Simulation summary

Calculations on orthorhombic SnPb4S3Te2 in Imm2 with PET-OMat-S (machine-learned potential) yield an E_f of -0.42 eV/atom.
Calculations on rhombohedral ordered Ga0.4Sc0.6N in R3m (on the lattice of Ga2Al3N5) with r2SCAN yield a mean nearest-neighbor separation of 1.884 Å and a ⟨dNN⟩ (Sc site, 4-fold coordination) of 1.947 Å.
With r2SCAN, we obtain for rhombohedral Cu3K3P2 in R-3m (at 4 GPa) an average volume per atom of 20.8 Å³/atom. In the lab, Cu3K3P2 (R-3m) at ambient pressure shows a volume of 23.53 Å³/atom (diffraction).
With r2SCAN, we obtain for tetragonal Al2GaScN4 in P-42m an average electron effective mass of 0.31 mₑ.
With HSE06, we obtain for tetragonal ordered In0.5Ga0.5As in P4/nmm a calculated bandgap energy of 0.00 eV. Experiment gives In0.5Ga0.5As (alloy) a band gap of 0.8 eV (polycrystal, 100 K, direct, n = 5e16 to 2.5e18 cm-3, photoconductivity).
Calculations on cubic Cr3NbC4 in Pm-3m with SevenNet-0 (machine-learned potential) (remark: doubtful: the cell and its end members may not have kept one structure) yield an energy of mixing ΔE_mix (reference states: NbC and CrC, both in space group Fm-3m) of 163.5 meV atom⁻¹.
Calculations on h-WO3 in P6/mmm with PBEsol yield an E_f of -2.18 eV/atom. Experimentally, WO3 (monoclinic, P21/c) has a formation enthalpy of -842.7 kJ/mol (298 K).
Calculations on Sc6AsPS4 in C2/m with r2SCAN yield an a-axis lattice constant of 19.35 Å, a lattice constant b of 3.732 Å, a c-axis length of 6.473 Å, a D_calc of 3.798 g/cm^3, a mean nearest-neighbor separation of 2.617 Å and a lattice angle β of the conventional cell of 109.5 deg.
Calculations on rhombohedral Al2PtBa2 in R-3m with r2SCAN yield a ρ0λ along c of 22.47 10⁻¹⁶ Ω m².
Calculations on Pt4SiGe3 in Cm with AM05 yield a mean density of states in a window of roughly ±0.2 eV centred on EF of 0.362 states/eV per atom.
Calculations on MgAl2O4 in Cmcm (+0.5% uniaxial strain along [001]) with HSE06 yield a calculated bandgap energy of 7.08 eV.
With r2SCAN, we obtain for W2TiAl in P42/mmc an average volume per atom of 15.5 Å³/atom.
Calculations on tetragonal CoYC in P42/mmc with PBEsol+DMFT yield a largest long-lived d-shell local moment in the paramagnetic state of 0.687 μ_B, a maximum equal-time d-shell moment of 1.547 μ_B and a quasiparticle mass renormalisation of 2.361.
Calculations on trigonal Mo2HfO8 in P-3m1 with HSE06+D3 yield an average volume per atom of 16.3 Å³/atom.
With PBEsol, we obtain for MnP-type NiSi in Pnma a lowest q = 0 optical phonon frequency ν_opt (minus sign if imaginary) of 157.4 cm^-1.
With HSE06, we obtain for B19 WIr in Pmma (remark: without LO-TO splitting) a highest phonon wavenumber at q = 0 (without LO–TO splitting) of 189 cm^-1.